DFT results

When wurtzite GaN (P6$_3$mc, #186) is calculated with HSE, the calculated lowest direct band-gap energy E$_{dir}$ is 3.192 eV. As measured, GaN (P63mc) has a band gap of 3.44 eV (2H, direct). When ordered SrAl$_{1.5}$Ga$_{0.5}$S$_2$Se$_2$ (Pm, #6) is calculated with r²SCAN+D4, the hole effective mass (harmonic mean over directions) is 0.773 m0 and the ΔE$_{mix}$ vs. Cccm SrGa$_2$S$_2$Se$_2$ and Cccm SrAl$_2$S$_2$Se$_2$ is 0.789 meV atom⁻¹. When Ba$_2$Zn$_3$Al (Cm, #8) is calculated with PET-MAD-S 1.6 (machine-learned potential), the G$_{VRH}$ is 11.95 GPa, the Hill-averaged Young's modulus is 31.51 GPa, the Poisson's ratio from the Hill-averaged bulk and shear moduli is 0.318, the longitudinal wave velocity of the polycrystalline aggregate is 2.970 km s⁻¹, the transverse acoustic velocity v$_T$ in polycrystalline form is 1.535 km s⁻¹ and the Debye temperature from elastic wave velocities is 170.2 K. We ran r²SCAN on LuScCu$_2$O$_2$Se$_2$ (P4mm, #99) (remark: doubtful) and found that its hole effective mass (harmonic mean over directions) is 0.604 m0. When Nb$_3$CN$_2$ (Amm2, #38) is calculated with optB88-vdW (remark: doubtful: it includes the strain energy of another functional's geometry), the formation energy from the elements is -0.91 eV atom⁻¹. We ran r²SCAN+D3(BJ)-ATM on RbKMgGeO4 (I-4) and found that its static dielectric constant κ is 9.8. When ZrTi$_2$NbN$_4$ (R3m, #160) is calculated with PET-OMAD-S (machine-learned potential), the formation energy from the elements is -1.75 eV atom⁻¹. We ran GGA-PBEsol on rock-salt InSe (Fm-3m, #225) (remark: without LO-TO splitting) and found that its maximum zone-center phonon frequency (no LO-TO splitting) is 101 cm⁻¹. When InSe (gamma (layered), R3m) is measured, the highest zone-centre phonon is 227 cm⁻¹ (Raman). We ran GGA-PBEsol on SrIn$_5$ (P6/mmm, #191) and found that its lowest optical phonon frequency at Γ (imaginary shown as negative) is 34.31 cm⁻¹. When AlBNP (Pmm2) (-1.2% uniaxial strain along [001]) is calculated with optB86b-vdW, the density of electronic states g(E) within roughly 0.2 eV on either side of the Fermi level is 0.159 states/eV per atom and the Fermi velocity averaged over the Fermi surface is 8.672 10⁵ m/s. When Ga2Sc3N5 (C2/m) is calculated with PET-MAD-S 1.6 (machine-learned potential), the lowest optical phonon frequency at Γ (imaginary shown as negative) is 59.28 cm⁻¹. We ran BEEF-vdW on Hf$_2$PtPd (Amm2, #38) and found that its density of electronic states g(E) within roughly 0.2 eV on either side of the Fermi level is 0.602 states/eV per atom and its Fermi velocity averaged over the Fermi surface is 3.383 10⁵ m/s. When MgSc2Se4 (R-3m) is calculated with PET-OMat-S+D3(BJ) (machine-learned potential), the lowest optical phonon frequency at Γ (imaginary shown as negative) is -27.85 cm⁻¹. When Al$_2$Te$_5$ (Cmc2$_1$, #36) ((001)-plane biaxial strain: +2%, cell clamped out of plane) is calculated with GLLB-SC, the calculated electronic band gap is 1.93 eV. When CaMg2NBi (P4/mmm) is calculated with PET-OMAD-S (machine-learned potential), the formation energy from the elements is -0.75 eV atom⁻¹. When Ga$_6$AlAs$_7$ (R3m, #160) is calculated with r²SCAN, the formation energy from the elements is -0.48 eV atom⁻¹.